Simulation summary

formula, space group, case, method, remark, calculated energy gap [eV], experiment
rhombohedral O₃SrTi, "R3m, no. 160", -, GW (G0W0 from PBE), -, 3.7, "O3SrTi (perovskite): band gap = 3.2 eV (indirect, approximate)"
rhombohedral ordered Al₀.₅Ga₁.₅O₃, "R3, no. 146", -, DFT (r2SCAN), -, 3.7, "Al0.5Ga1.5O3 (alloy, monoclinic beta, C2/m): band gap = 5.15 eV (film, XPS energy loss onset)"
rhombohedral CGe, "R3̄m, no. 166", -, DFT (LDA), -, 0.8, -
trigonal As₂Mg₃, -, "(101̄0)-plane biaxial strain: +2%, cell clamped out of plane", HSE06@PBE, "doubtful: the k-points may have missed a band edge, or a crossing of bands", 1.5, "unstrained As2Mg3 (cubic, Ia-3): band gap = 2.6 eV"
rutile O₂Sn, -, (001) in-plane biaxial strain of +1.2%, LAK, -, 1.8, "unstrained O2Sn (rutile, P42/mnm): band gap = 3.7 eV (0 K)"
1T-HfSe2, P-3m1, -, GW (G0W0 from PBE), -, 0.9, band gap = 1.1 eV
CaCl2-type CaBr2, Pnnm, -1.2% biaxial strain in the (100) plane, B3LYP, -, 6.2, -
trigonal ordered In₀.₅Al₀.₅N, "P3m1, no. 156", -, WC, -, 1.0, "In0.5Al0.5N (alloy, wurtzite, P63mc): optical gap = 2.56 eV (film, sputtered on sapphire, degenerate n-type 10^20-10^21 cm-3, Burstein-Moss shifted)"
SiGe, Imm2, -, PBE0, -, 1.7, "Si0.5Ge0.5 (alloy, amorphous): optical gap = 1.45 eV (film, hydrogenated a-Si,Ge:H, about 50 at.% Ge, glow discharge, Tauc plot)"
rhombohedral CaMgOS, "R3m, no. 160", -, DFT (PBEsol), -, 2.1, -
MgCd3Zn2Te6, P3m1, +1% biaxial strain in the (0001) plane, mBJ, -, 2.0, -
hexagonal AgCu₂In₂Ni, "P6̄m2, no. 187", under 3 GPa pressure, rVV10, -, 0.0, -
Mo2VWS8, P-6m2, -, DFT (LDA), -, 0.0, -
tetragonal BiO₃Ti, "P4mm, no. 99", -, rev-vdW-DF2, -, 0.0, -
wurtzite InN, P63mc, +1% biaxial strain in the (0001) plane, HSEsol, "doubtful: the step to a band edge, which was taken from another method's bands, may not hold here", 0.6, "unstrained InN (wurtzite, P63mc): band gap = 0.7 eV (298 K, approximate)"
trigonal AlGa₂In₃N₆, "P3m1, no. 156", shear strain of +3% between the [112̄0] and [11̄00] directions, PBE0@PBE, -, 2.1, -
hexagonal Ag₃Sb, "P6₃/mmc, no. 194", -, hybrid DFT (HSE06), -, 0.0, "Ag3Sb (phase not stated): band gap = 0 eV (metallic, no gap)"
CsSrI3, P1, -, PBE0@PBE, -, 5.3, -
trigonal Br₆MoV, "P3̄1m, no. 162", -, RPBE, -, 0.0, -
HfSSe, -, "sheet, +2.25% biaxial strain in its plane", HSEsol, -, 1.6, -
orthorhombic Ge₂Si₈Ta₂W₃, "Fmm2, no. 42", (001) in-plane biaxial strain of +2%, DFT (r2SCAN), -, 0.0, -
trigonal ClMn₂N, "P3m1, no. 156", "(0001)-plane biaxial strain: +2.4%, cell clamped out of plane", DFT (PBE), -, 0.0, -
orthorhombic BaO₃Ti, -, "(010)-plane biaxial strain: +1.5%, cell clamped out of plane", GW (G0W0 from PBE), -, 3.7, "unstrained BaO3Ti (perovskite, P4mm): band gap = 3.3 eV (approximate)"
rhombohedral ClIO₈Pd, "R3, no. 146", -, rVV10, -, 0.0, -
rhombohedral ordered Sn₀.₅Ge₀.₅Se₀.₅Te₀.₅, "R3m, no. 160", -, B3LYP, -, 0.8, -
trigonal Al₃AsPSb, "P3m1, no. 156", (0001) in-plane biaxial strain of -4.5%, LAK, -, 0.3, -
Nb2S5, C2, -, hybrid DFT (HSE06), -, 1.2, -
monoclinic LuO₈ScTa₂, "P2, no. 3", uniaxially strained by +3% along [001], DFT (PBE), -, 4.0, -
BaPbHf2O6, P4/mmm, -, HSE06@PBE, -, 4.9, -
tetragonal Cu₃Li, "I4/mmm, no. 139", -, DFT (LDA), -, 0.0, -
CaIrO3-type Ga2O3, Cmcm, -, HSE06@PBE, -, 3.0, "Ga2O3 (monoclinic, C2/m): band gap = 4.9 eV"
rhombohedral ordered LiTa₀.₅Nb₀.₅O₃, "R3̄, no. 148", uniaxially strained by +0.8% along [0001], HSE06@PBE, "doubtful: the k-points may have missed a band edge, or a crossing of bands", 4.9, -